We ran DFT (PBEsol) on monoclinic Cd4BeMgSe2Te4 [#5] (uniaxially strained by -1% along [010]) (remark: doubtful) and found that its static relative permittivity is 10.8.
When Cu3AsS4 [Pmn21] is calculated with BEEF-vdW (remark: doubtful: the gap is so narrow that the bands may be crossed or inverted), the computed direct band gap is 0.033 eV. Measurements on Cu3AsS4 (Pmn21) find a smallest direct gap of 1.44 eV (optical and photocurrent spectra).
We ran DFT (PBEsol) on cubic PbGaSc3 [#221] and found that its formation energy from the elements is -0.21 eV/atom.
We ran TPSS on tetragonal YMgCa2 [#99] and found that its formation energy from the elements is 0.01 eV/atom.
When monoclinic MoZrS4 [#6] is calculated with DFT-LDA, the density of states within about 0.2 eV of the Fermi energy is 0.641 states/eV per atom.
When rhombohedral RhYH6 [#166] is calculated with TASK, the CBM effective mass is 0.51 m₀.
When orthorhombic CuNiRhHf [#47] ((001) plane strained biaxially by -0.8%) is calculated with GAM, the density of states within about 0.2 eV of the Fermi energy is 0.330 states/eV per atom, the mean magnitude of the group velocity on the Fermi surface is 2.781 10⁵ m/s, the E(ε) − E(0) is 1.747 meV per atom and the average in-plane normal stress (+ tensile, − compressive) is -2.272 GPa.
When tetragonal Mo3Ti3C4N2 [#99] is calculated with hybrid DFT (HSE06), the formation energy from the elements is -0.64 eV/atom.
When rhombohedral hafnium(IV) selenide (HfSe2) [#166] ((0001) plane strained biaxially by -3%) is calculated with SCAN+rVV10, the E(ε) − E(0) is 22.67 meV per atom and the average in-plane normal stress (+ tensile, − compressive) is -4.799 GPa.
When trigonal disodium hexafluorotitanate (Na2TiF6) [#162] is calculated with rMS-RPBEl, the formation energy from the elements is -3.06 eV/atom.
When cubic Zn4MoZr [#216] ((111) plane strained biaxially by +0.5%) is calculated with DFT-LDA, the cell volume per atom is 14.4 Å³/atom.
We ran r²SCAN+D3(BJ)-ATM+SOC on tetragonal BiCa4Te2Br [#139] (P = 0.5 GPa) and found that its computed direct band gap is 1.014 eV.
When tetragonal ordered MnCo2In2.5Ga0.5 [#139] is calculated with DFT (PBEsol), the E_mix (ref. MnCo2Ga3 and MnCo2In3, both P4/mmm) is 17.04 meV per atom, the VRH Poisson's ratio is 0.299, the vL (polycrystal) is 4.695 km/s, the polycrystalline shear wave velocity is 2.514 km/s and the Debye temperature from elastic constants is 341.3 K.
We ran DFT-LDA on tetragonal GaRu2Y3 [#123] (remark: doubtful: it includes the strain energy of another functional's geometry) and found that its formation energy from the elements is -0.42 eV/atom.
We ran PET-OMat-S (machine-learned potential) on tetragonal Al5PtRu4 [#123] and found that its single-crystal elastic constant C44 is 108.5 GPa, its VRH Poisson's ratio is 0.292, its vL (polycrystal) is 5.979 km/s, its polycrystalline shear wave velocity is 3.241 km/s and its Debye temperature from elastic constants is 449.6 K.
We ran rVV10 on α-tungsten(VI) chloride (P = 8 GPa) and found that its cell volume per atom is 20.2 Å³/atom. In the lab, WCl6 (R-3) at ambient pressure shows a volume of 25.50 Å³/atom (diffraction).
When tetragonal Sn2MgBeAs4 [#121] is calculated with BEEF-vdW, the lowest zone-center optical phonon frequency (negative if imaginary) is 74.01 cm^-1.
We ran DFT (r2SCAN) on Y2ScInN4 [Cmmm] and found that its lowest zone-center optical phonon frequency (negative if imaginary) is 96.61 cm^-1.
When tetragonal Ag2MgSiSe4 [#82] is calculated with DFT (PBEsol), the bulk modulus B0 is 56 GPa.
We ran rev-vdW-DF2 on CrAu5 [C2/m] (remark: not the ground state) and found that its density of states within about 0.4 eV of the Fermi energy is 0.473 states/eV per atom, its spin polarisation of the electronic states near the Fermi level is 26.67 % and its maximum local spin moment is 3.605 μB.
We ran MS-PBEl on hexagonal rhodium monoboride (RhB) [#194] and found that its cell volume per atom is 10.1 Å³/atom.
When tetragonal SnAuSr [#129] is calculated with SevenNet-l3i5 (machine-learned potential), the formation energy from the elements is -0.67 eV/atom.
When monoclinic H2HgF4 [#12] (P = 6 GPa) is calculated with optB88-vdW, the computed Eg is 2.70 eV.
When rhombohedral Ga2BaAs2 [#166] is calculated with MACE-MPA-0 (machine-learned potential), the bulk modulus B0 is 43 GPa.
When α-diplatinum silicide is calculated with HSE12, the computed Eg is 0.00 eV.
When TiZr2Al [I4/mmm] is calculated with DFT (r2SCAN), the formation energy from the elements is -0.26 eV/atom.
We ran hybrid DFT (HSE06) on rhombohedral Al4CdSb4Te [#160] and found that its computed direct band gap is 1.819 eV and its direction-averaged hole mass mh (harmonic mean) is 0.223 m₀.
We ran MACE-MPA-0 (machine-learned potential) on hexagonal Sc2PBi [#194] (P = 1 GPa) and found that its cell volume per atom is 22.2 Å³/atom.
When trigonal CrInCaF6 [#149] (constrained to the CaInVF6 lattice) is calculated with BLYP, the maximum local spin moment is 2.798 μB.
We ran DFT (r2SCAN) on orthorhombic molybdenum triselenide (MoSe3) [#74] and found that its density of states within about 0.2 eV of the Fermi energy is 0.682 states/eV per atom.
When BaSrZnSi [R3m] is calculated with DFT (r2SCAN), the formation energy from the elements is -0.39 eV/atom.
We ran PET-OMat-S (machine-learned potential) on triclinic Sc3In3Sn2GeAl3 [#2] and found that its G_Hill is 24.33 GPa, its Young's modulus (Voigt–Reuss–Hill average) is 65.22 GPa, its ω_max(Γ) of the simulation cell is 239.9 cm^-1, its E_mix (ref. ScInSnAl and ScInGeAl, both Pmmm) is 5.059 meV per atom, its VRH Poisson's ratio is 0.341 and its vL (polycrystal) is 4.197 km/s.